Computed values

The neutral O_i defect in hexagonal In2GaAlO6 (space group P-6m2) (30-atom supercell, referenced to the pure elements) was studied in PBE+D3(BJ) (remark: doubtful: it includes the strain energy of another functional's geometry), where its defect formation enthalpy ΔH_f equals 1.92 eV.
Within RPBE, wurtzite aluminum antimonide (11-20) (13.1 Å thin film) (remark: doubtful: it includes the strain energy of another functional's geometry) is found to have a surface energy of 0.40 J m-2.
trigonal PtSeS (space group P3m1) was studied in r2SCAN+D3(BJ), where its a-axis lattice constant equals 3.635 angstrom and its lattice constant c equals 15.60 angstrom.
Within PBEsol+D3(BJ), zinc-blende cadmium sulphide is found to have a V/N of 23.9 Å³ per atom. When it is measured, the volume is 24.81 Å³/atom (diffraction).
tetragonal iron trigallide (0 0 1) (space group P4_2/mnm) (9.7 Å thin film) was studied in DFT-PBE (remark: doubtful), where its calculated electronic band gap equals 0.00 eV.
Within DFT (LDA), a two-dimensional crystal of trigonal ZrSSe (space group P-3m1) (2 layers thick) is found to have an electron affinity χ of 5.53 eV.
Within r2SCAN+D3(BJ), monoclinic TaW2ZrSe5S3 (space group Pm) is found to have a V/N of 21.1 Å³ per atom.
Within PBE0, the neutral v_Al defect (next to 1 As and 3 Sb) in monoclinic Al3AsSb2 (space group Cm) (30-site supercell) is found to have a calculated energy gap between occupied and unoccupied states of 0.809 eV, a total magnetization of the cell of 1 μ_B and a maximum atom-resolved spin moment of 0.225 μ_B.
Within DFT-PBE, trigonal ScInGa2O6 (space group P-3m1) (remark: doubtful: it includes the strain energy of another functional's geometry) is found to have an enthalpy of formation of -2.16 eV atom⁻¹.
defect stannite zinc indium selenide (1 0 1) (space group I-42m) (10.2 Å thin film) was studied in HSE06@PBE, where its electron affinity χ equals 4.49 eV.
Within DFT-PBE, orthorhombic MgZnO2 (1 0 0) (space group Pmn2_1) (5.0 Å thin film) is found to have an electron affinity χ of 3.45 eV.
The neutral Mo_Al defect (next to 9 Al and 3 Nb) in rhombohedral NbMoAl10 (space group R-3) (48-atom supercell, referenced to the pure elements) was studied in MACE-MPA-0 (machine-learned potential), where its defect formation enthalpy ΔH_f equals 0.24 eV.
A thin (110)-oriented layer of Ga2Cu (≈10-Å-thick layer) was studied in DFT-PBEsol, where its near-Fermi-level density of states (DOS, window half-width ≈ 0.2 eV) equals 0.329 states/eV per atom.
Within PET-MAD-S 1.6 (machine-learned potential), a sheet of GeC is found to have a mean 2D Young's modulus of 144.0 N/m.
Within DFT-HSE06, monoclinic SnPtSSe3 (space group Pm) (remark: doubtful: the step to a band edge, which was taken from another method's bands, may not hold here) is found to have a calculated smallest direct gap of 0.626 eV.
A two-dimensional crystal of rhombohedral InGaSSe (space group R3m) (2 layers thick) was studied in revPBE, where its valence band maximum below the vacuum level equals 5.76 eV.
Within PBE+D3(BJ), a two-dimensional crystal of monoclinic NbWTe4 (space group Cm) (1L) is found to have an energy of cleavage of 0.68 J m-2.
Within DFT-PBEsol, wurtzite indium antimonide (11-20) (6.9 Å thin film) is found to have a valence band maximum below the vacuum level of 4.96 eV. In the lab, InSb (F-43m) shows an ionisation energy of 4.77 eV.
The (100) surface of ZrO2 (space group P42/nmc) (5.4 Å film) was studied in DFT-PBE, where its surface energy equals 1.57 J m-2. In experiments on ZrO2 (tetragonal, P42/nmc), the mean surface energy is 0.9 J/m² (powder, nanostructure, surface enthalpy, nanocrystalline, area from XRD crystallite size, oxide melt solution calorimetry).
Within PET-OMat-S (machine-learned potential), monoclinic CSi4 (1 1 0) (space group C2/m) (9.5 Å thin film) is found to have a surface energy of 1.00 J m-2.
The P_O defect (4-fold site) in hexagonal lanthana (16.7% P substitution) was studied in DFT-r2SCAN, where its total magnetization of the cell equals 0.999 μ_B and its maximum atom-resolved spin moment equals 0.665 μ_B.
Within SCAN, cubic lithium metal (space group Fm-3m) is found to have a near-Fermi-level density of states (DOS, window half-width ≈ 0.2 eV) of 0.470 states/eV per atom and a mean Fermi velocity ⟨v_F⟩ of 8.516 10⁵ m/s.
Within MACE-MPA-0 (machine-learned potential), a neutral Zn vacancy (site 1 of 2) in CdHg2Zn2Te5 (space group Imm2) (30-atom cell, from the pure elements) is found to have a defect formation enthalpy ΔH_f of 1.57 eV.
Within AM05, trigonal ScCu2AlO4 (11-20) (space group P-3m1) (7.5 Å thin film) is found to have a valence band maximum below the vacuum level of 4.14 eV.